Calculated properties

1. Sn7Ge2Si5 (space group R3m, No. 160): PET-OMAD-S (machine-learned potential) shear modulus (Hill average) 24.86 GPa, Young's modulus (Hill average) 64.74 GPa, elastic constant C11 91.39 GPa, elastic constant C12 37.00 GPa, elastic constant C13 32.69 GPa, elastic constant C33 102.9 GPa
2. Cs2CaZn2S4 (space group C2/m, No. 12): r²SCAN+SOC electron effective mass 0.32 electron masses
3. BaRhIrSn2 (space group I-4m2): r2SCAN meta-GGA volume 24.2 Å³ per atom
4. BaSrFe2O6 (space group P4/mmm, No. 123), [001]–[100] shear strain: +6.75%: PBEsol+DMFT largest lasting moment of a d shell in the paramagnet 3.759 μB, largest instantaneous moment of a d shell 3.920 μB
5. CoNiAl12 (space group P-1, No. 2), +1.2% uniaxial strain parallel to [001]: r2SCAN meta-GGA longest distance from Al to its first shell of neighbours 3.008 Å
6. Fe2Ru9Cu (space group P4/mmm, No. 123), -0.75% biaxial strain parallel to (001): v2-sregTM magnetic moment 0.11 μB per atom
7. Sr2NiH4 (space group I4/mmm, No. 139): HSE06 hybrid DFT calculated smallest direct gap 1.047 eV
8. In6Al2Sb3As5 (space group R3m, No. 160), under an applied pressure of 1 GPa: r2SCAN meta-GGA volume 29.0 Å³ per atom
9. NaBaCoH6 (space group F-43m), +2.25% shear strain between [110] and [001]: HSE06 hybrid DFT (remark: doubtful) electron effective mass 1.05 electron masses
10. 1T-TiTe2 (space group P-3m1), -2% biaxial strain in the (11-20) plane: HSE06+D3(BJ) volume 23.7 Å³ per atom; vs measured: unstrained TiTe2 (P-3m1): volume 26.76 Å³/atom (diffraction)
11. CrMn2Cl6 (space group C2/m, No. 12): rev-vdW-DF2 formation energy -1.11 eV per atom
12. Be2Mg3Se2Te3 (space group R3m, No. 160), +2% biaxial strain parallel to (0001): B3LYP calculated smallest direct gap 2.820 eV